DFT results

* zinc-blende BN, -0.8% equibiaxial strain in (001): revPBE+D3(BJ) mean electronic dielectric constant ε∞ 4.610 [observed: unstrained BN (cubic, F-43m): electronic permittivity = 4.5 (300 K)]
* tetragonal SrTiO₃ (P4mm), pressurized to 1.5 GPa: DFT (PBEsol) mean electronic dielectric constant ε∞ 6.317, direction-averaged n(0) 2.513, optical birefringence (extraordinary minus ordinary) -0.008 [observed: SrTiO3 (Pm-3m) at ambient pressure: electronic permittivity = 6.1 (refractive index squared); SrTiO3 (cubic, Pm-3m) at ambient pressure: refractive index = 2.41 (mean index); SrTiO3 (phase not stated) at ambient pressure: size of the birefringence = 0.0024 (single crystal, fully 18O-substituted, approximate low-temperature maximum, under 1.40 kV/cm along [110], rotating analyzer)]
* SrCaAsI (Pmm2): DFT (PBEsol) (remark: doubtful) mean electronic dielectric constant ε∞ 5.044, direction-averaged n(0) 2.246
* rock-salt CsF (Fm-3m): DFT (PBEsol) mean electronic dielectric constant ε∞ 2.416, direction-averaged n(0) 1.554, optical birefringence (extraordinary minus ordinary) 0.000 [observed: electronic permittivity = 2.16 (293 K), refractive index = 1.48 (at 390 nm)]
* CuAlTi2O6 (R3), -2.25% biaxial strain in the (0001) plane, other dimensions held: r2SCAN meta-GGA (remark: doubtful) mean electronic dielectric constant ε∞ 8.692, direction-averaged n(0) 2.948
* YScGaN3 (P3m1): DFT (PBEsol) (remark: doubtful) mean electronic dielectric constant ε∞ 9.910, direction-averaged n(0) 3.148
* Cu2ClI (P4mm): PBE+D3(BJ) (remark: doubtful) mean electronic dielectric constant ε∞ 5.674, direction-averaged n(0) 2.382
* orthorhombic MgZnF₄ (Cmmm): PBE+D3(BJ) mean electronic dielectric constant ε∞ 2.241
* Al3BP4 (P-43m): DFT-LDA (remark: doubtful) mean electronic dielectric constant ε∞ 9.565
* tetragonal CaPbTe₂ (P4/mmm), +2.4% (001) biaxial strain, out-of-plane dimension fixed: DFT (PBE) (remark: doubtful) mean electronic dielectric constant ε∞ 14.83
* orthorhombic WMoSe₄ (Pmma), -0.5% equibiaxial strain in (001): PBE+D3(BJ) (remark: doubtful) mean electronic dielectric constant ε∞ 13.81, direction-averaged n(0) 3.716
* rhombohedral Al₂TeSe (R3m): PBE+D3(BJ) (remark: doubtful) mean electronic dielectric constant ε∞ 7.735, direction-averaged n(0) 2.781
* zinc-blende GaN, lattice parameters set to AlN values: DFT (PBEsol) mean electronic dielectric constant ε∞ 5.515, direction-averaged n(0) 2.348, optical birefringence (extraordinary minus ordinary) 0.000 [observed: unstrained GaN (zinc blende, F-43m): electronic permittivity = 5.35 (single crystal, 300 K); unstrained GaN (zincblende, F-43m): refractive index = 2.5 (at 413 nm)]
* cubic RbBr (Pm3̄m), +1% equibiaxial strain in (001): PBEsol+D3(BJ) mean electronic dielectric constant ε∞ 3.092, direction-averaged n(0) 1.758, optical birefringence (extraordinary minus ordinary) 0.000 [observed: unstrained RbBr (Fm-3m): electronic permittivity = 2.33, refractive index = 1.553 (single crystal, at 589 nm, 298 K)]
* orthorhombic Mg₃ZnO₄ (Cmmm): r2SCAN meta-GGA mean electronic dielectric constant ε∞ 3.353
* rock-salt AgCl (Fm3̄m): DFT (PBE) mean electronic dielectric constant ε∞ 4.945, direction-averaged n(0) 2.224, optical birefringence (extraordinary minus ordinary) 0.000 [observed: electronic permittivity = 4, refractive index = 2.071 (chlorargyrite, at 589 nm)]